When chalcopyrite magnesium germanium phosphide is calculated with DFT (LDA), the V/N is 21.4 Å³ per atom.
We ran DFT-r2SCAN on ordered CaIn2Si1.5Ge0.5 (space group Cm) and found that its V/N is 24.6 Å³ per atom.
We ran DFT-r2SCAN on TiNbSi2 (space group Immm) and found that its V/N is 15.1 Å³ per atom.
When ordered HgS0.5Se0.5 (space group Pmm2) is calculated with Stillinger-Weber (force field), the V/N is 26.6 Å³ per atom.
When MgLa2FeSe6 (space group R-3) is calculated with DFT-r2SCAN (remark: doubtful), the V/N is 24.6 Å³ per atom.
We ran r²SCAN+D3(BJ) on Zr3SSe5 (space group P3m1) and found that its V/N is 25.1 Å³ per atom.
When CaMgGe3 (space group Pmn21) is calculated with PET-MAD-S 1.6 (machine-learned potential), the V/N is 24.6 Å³ per atom.
When TaMo5 (space group P2/m) (ε_[100] = +1%, uniaxial) is calculated with DFT-r2SCAN, the V/N is 16.0 Å³ per atom.
We ran AM05 on ordered ZnS0.5Te0.5 (space group R3m) and found that its V/N is 23.5 Å³ per atom.
When InB4PSb4 (space group I-4) is calculated with DFT-PBEsol, the V/N is 18.7 Å³ per atom.
When zinc-blende ZnSe (space group F-43m) is calculated with DFT (LDA), the V/N is 21.4 Å³ per atom. Measurements on it find a volume of 22.55 Å³/atom (diffraction).
We ran MACE-MPA-0+D3(BJ) (machine-learned potential) on ordered In0.75Ga0.25Se (space group R3m) (ε_[11-20] = +0.8%, uniaxial) and found that its V/N is 29.0 Å³ per atom.